Calculated properties

## cubic BaTiO3 (space group Pm-3m), -0.8% biaxial strain in the (001) plane
r2SCAN meta-GGA results
density: 6.124 g/cm³
mean distance to the nearest neighbour: 2.153 Å
shortest distance from O to its first shell of neighbours: 1.983 Å
longest distance from O to its first shell of neighbours: 2.010 Å
strain normal to the (001) plane: 0.586 %
expt.: unstrained BaTiO3 (cubic, Pm-3m): density = 6.017 g/cm³ (above 393 K)

## In3NiAl3Ge2 (space group P-62m)
MACE-MPA-0 (machine-learned potential) results
energy of formation: -0.03 eV/atom

## Al2CoPd6 (space group Fmmm), +2% biaxial strain parallel to (001)
r2SCAN meta-GGA results
remark: doubtful: the cells may be in different spin or electronic states, so their differences needn't come from the stated change
net moment: 0.25 μB/atom

## Al2B2In3N7 (space group I4mm), under 3 GPa pressure
AM05 results
density of states within about 0.4 eV of the Fermi level: 0.122 states/eV per atom

## Sc2SeSn (space group Cmcm)
PET-MAD-S 1.6 (machine-learned potential) results
energy of formation: -1.24 eV/atom

## Ag3S4TlZr (space group P-43m), +0.5% biaxial strain parallel to (001)
DD-PBE0 results
calculated band gap: 3.07 eV

## ε-tantalum mononitride (space group P-62m)
SCAN results
volume: 11.3 Å³/atom
expt.: volume = 11.34 Å³/atom (diffraction)

## ordered Al0.25Ga0.75N (space group Pmm2)
r2SCAN meta-GGA results
volume: 11.2 Å³/atom

## Ag2GeSiTe4 (space group Ama2)
r2SCAN meta-GGA results
density: 5.338 g/cm³
mean distance to the nearest neighbour: 2.634 Å
lattice constant a: 9.033 Å
lattice constant b: 8.914 Å
lattice constant c: 12.78 Å

## AlPd6Ta (space group P4/mmm)
HSE12s results
density of states within about 0.2 eV of the Fermi level: 0.128 states/eV per atom

## Ga6InSb7 (space group R3)
DFT-LDA results
volume: 28.5 Å³/atom

## Al2CoLu (space group Cmcm)
DFT (PBEsol) results
elastic Debye temperature: 356.0 K

## PdSeTa2Te5 (space group Cm)
optB88-vdW results
volume: 28.3 Å³/atom

## CNaO5Pu (space group P63/mmc), +2.4% biaxial strain parallel to (11-20)
DFT (PBEsol) results
remark: doubtful
hole mass (harmonic mean over directions): 9.121 m_e

## CrH6Na3 (space group C2/m), -1% biaxial strain parallel to (001)
SevenNet-l3i5 (machine-learned potential) results
energy relative to the unstrained cell: 0.360 meV/atom
mean in-plane stress, positive in tension: -0.501 GPa

## BaRuO4 (space group I41/amd)
r2SCAN meta-GGA results
net moment: 0.00 μB/atom

## InAl3As3P (space group Amm2)
PBE0 results
onset of strong absorption (10 per μm): 3.742 eV
reflectance at 589 nm: 24.01 %
refractive index at 589 nm: 2.921
extinction coefficient at 589 nm: 0.000
refractive index at 193 nm: 2.132
extinction coefficient at 193 nm: 2.991

## MoNiSb2 (space group P63/mmc)
MACE-MPA-0 (machine-learned potential) results
remark: without LO-TO splitting
top optical phonon: 214 cm-1

## Sr2Hf2ZrO8 (space group C2/m)
DFT (PBEsol) results
mean electron mass: 1.14 m_e

## Al9CoMoRu (space group R3)
PET-OMat-S (machine-learned potential) results
energy of formation: -0.28 eV/atom

## CuGeHf (space group P63/mmc)
r2SCAN-L results
density of states within about 0.2 eV of the Fermi level: 0.338 states/eV per atom

## TiFe2In (space group P4/mmm), spins parallel
r2SCAN meta-GGA results
remark: doubtful
volume: 15.3 Å³/atom

## Al2Ga3PSb4 (space group R3m), [11-20] axis strained uniaxially by -3.6%
r2SCAN meta-GGA results
density of states within about 0.2 eV of the Fermi level: 0.016 states/eV per atom
energy relative to the unstrained cell: 10.41 meV/atom
uniaxial stress, positive in tension: -3.471 GPa

## Ba4In3Mg (space group R-3m)
DFT (PBEsol) results
density: 5.172 g/cm³
mean distance to the nearest neighbour: 3.599 Å
lattice constant a: 5.928 Å
lattice constant c: 29.06 Å
mean distance from the Ba site to its first shell of neighbours: 3.776 Å

## P6Sr (space group Fddd), under 1 GPa pressure
r2SCAN meta-GGA results
volume: 20.4 Å³/atom

## MgSc2Se4 (space group P-42m)
HSE06 hybrid DFT results
remark: doubtful
hole mass (harmonic mean over directions): 2.049 m_e

## Ba2LaNbO6 (space group C2/m)
HSE06 hybrid DFT results
shortest distance from Ba to its first shell of neighbours: 2.687 Å
longest distance from Ba to its first shell of neighbours: 2.814 Å

## lithium bismuthate (LiBiO3) (space group R3c), cell parameters taken from LiNbO3
evGW@r2SCAN results
calculated smallest direct gap: 2.738 eV
expt.: unstrained LiBiO3 (Pccn): optical gap = 1.8 eV (diffuse reflectance)

## C6H16ClN (space group P31c), under 2 GPa pressure
r2SCAN+D3(BJ) results
remark: without LO-TO splitting
top optical phonon: 3162 cm-1

## Hf2O (space group P-3m1)
WC results
energy of formation: -1.79 eV/atom

## Au2GeS2Se2Sr (space group P21212), ordered, space group P21212, 46% unlike pairs
r2SCAN meta-GGA results
remark: doubtful: the cells may differ in a second way, such as a distortion that only some of them made, so their differences needn't come from the stated change
energy relative to the C2 order: -16.37 meV/atom

## AlNiPtRu (space group F-43m)
r2SCAN meta-GGA results
remark: doubtful: the average over energy may be far from the value at the Fermi level itself, and can even change the other way
density of states within about 0.2 eV of the Fermi level: 1.427 states/eV per atom